DFT results

Calculations on Si (Pm-3m) (-2% biaxial strain in the (111) plane) with DFT-LDA yield a density of states within about 0.2 eV of the Fermi level of 0.405 states/eV per atom, a mean Fermi velocity of 13.34 10⁵ m/s, an energy relative to the unstrained cell of 3.033 meV/atom and a mean in-plane stress, positive in tension of 0.163 GPa.
With HSE, we obtain for a sheet of Ti4S4Te3Se (remark: doubtful: the k-points may have missed a band edge, or a crossing of bands) an ionization potential of 4.7 eV.
With GGA-PBE, we obtain for hexagonal ordered InGa<sub>0.5</sub>Al<sub>0.5</sub>O<sub>3</sub> (#187) a lowest optical phonon at the zone centre (negative if imaginary) of 86.14 cm⁻¹, a mean electronic relative permittivity of 4.287 and a long-wavelength refractive index (mean over directions) of 2.071.
Experiment gives NbO2 (I41/a) a volume of 11.68 Å³/atom (diffraction). With GGA-PBEsol, we obtain for tetragonal NbO<sub>2</sub> (#139) a volume of 13 Å³ per atom.
With GGA-PBE, we obtain for rhombohedral CuAl (#166) a density of states within about 0.2 eV of the Fermi level of 0.324 states/eV per atom, a mean Fermi velocity of 9.232 10⁵ m/s, a Drude plasma energy (mean over directions) of 8.306 eV, a Drude plasma energy (in the basal plane) of 8.656 eV, a Drude plasma energy (along c) of 7.558 eV and a resistivity times mean free path, ρλ (mean over directions) of 7.531 10⁻¹⁶ Ω m².
Calculations on IrNi3GeSi3 (Pm) with GGA-PBEsol yield a formation energy of -0.5 eV per atom.
With GGA-PBE, we obtain for InAlSb2 (R3m) (-3% uniaxial strain along [0001], other dimensions held) a calculated smallest direct gap of 0.463 eV.
Calculations on rhombohedral NiCo<sub>4</sub>Si<sub>10</sub> (#166) with SCAN yield a density of states within about 0.4 eV of the Fermi level of 0.276 states/eV per atom.